DFT results

## TmPt4Al [P4/mmm], no spin
DFT-r2SCAN results
atomic volume: 16 Å³/atom

## Ag3SbTe4 [I-42m]
DFT-r2SCAN results
atomic volume: 33 Å³/atom

## OsSi2 [I4/mmm], non-spin-polarized
DFT-r2SCAN results
atomic volume: 13 Å³/atom

## ThBi2 [P4/nmm]
DFT-r2SCAN results
atomic volume: 32 Å³/atom
lab value: volume 31.27 Å³/atom (diffraction)

## Sn5Sb4Te3 [P3m1]
r2SCAN+rVV10 results
atomic volume: 30 Å³/atom

## CsAlTe2 [I-4m2]
r2SCAN+rVV10 results
atomic volume: 36 Å³/atom

## PtTeICl [P21/m]
optB86b-vdW results
atomic volume: 26 Å³/atom

## BaGa2PH2 [Cm]
DFT-r2SCAN results
atomic volume: 20 Å³/atom

## Na3BaCaN [P3m1]
DFT-r2SCAN results
atomic volume: 33 Å³/atom

## Ba3ReN4I [I4/mcm]
DFT-r2SCAN results
atomic volume: 23 Å³/atom

## LaCoBe2 [R-3m]
DFT-PBEsol results
atomic volume: 15 Å³/atom

## RbInSi2S6 [I4/mcm]
r2SCAN+rVV10 results
atomic volume: 28 Å³/atom

## NbMo2C [I4/mmm]
DFT-r2SCAN results
atomic volume: 14 Å³/atom

## LaTc2Si2 [I4/mmm]
DFT-r2SCAN results
atomic volume: 18 Å³/atom

## Li2CuP2 [I-4m2]
DFT-r2SCAN results
atomic volume: 14 Å³/atom

## ZrTa3C4 [P4/mmm]
DFT-PBE results
atomic volume: 12 Å³/atom

## Mg2HgCd [Pmm2]
DFT-r2SCAN results
atomic volume: 21 Å³/atom

## YbPdH3 [Pm-3m]
DFT-r2SCAN results
atomic volume: 10 Å³/atom

## CsCdF3 [P63/mmc]
DFT-r2SCAN results
atomic volume: 21 Å³/atom

## CuCoO2 delafossite
r2SCAN+U results
atomic volume: 10 Å³/atom
lab value: volume 10.05 Å³/atom (diffraction)

## Li2AlB4 [R-3m]
r2SCAN+rVV10 results
atomic volume: 10 Å³/atom

## Cs2Ti3O7 [C2/c]
r2SCAN+rVV10 results
atomic volume: 19 Å³/atom

## LaIr2Si2 [I4/mmm]
r2SCAN+rVV10 results
atomic volume: 17 Å³/atom
lab value: volume 17.18 Å³/atom (diffraction)

## Cs2TlBiF6 [I4/m]
DFT-r2SCAN results
atomic volume: 23 Å³/atom
lab value: Cs2TlBiF6 (Fm-3m): volume 23.01 Å³/atom (diffraction)

## LiInSiTe4 [I-4]
r2SCAN+rVV10 results
atomic volume: 32 Å³/atom

## Mg2ZnTe [Fm-3m]
r2SCAN+rVV10 results
atomic volume: 23 Å³/atom

## Hg3AsS4Cl [P63mc]
DFT-r2SCAN results
atomic volume: 25 Å³/atom

## D022 VAl3 [I4/mmm]
DFT-r2SCAN results
atomic volume: 14 Å³/atom

## NaPtH3 [Pm-3m]
DFT-r2SCAN results
atomic volume: 9 Å³/atom

## Ca3O2(OH)2 [P63mc]
r2SCAN+rVV10 results
atomic volume: 12 Å³/atom

## AgHgAlSe3 [C2221]
r2SCAN+D4 results
atomic volume: 25 Å³/atom

## Ag2MnZrS4 [Pm]
r2SCAN+rVV10 results
atomic volume: 20 Å³/atom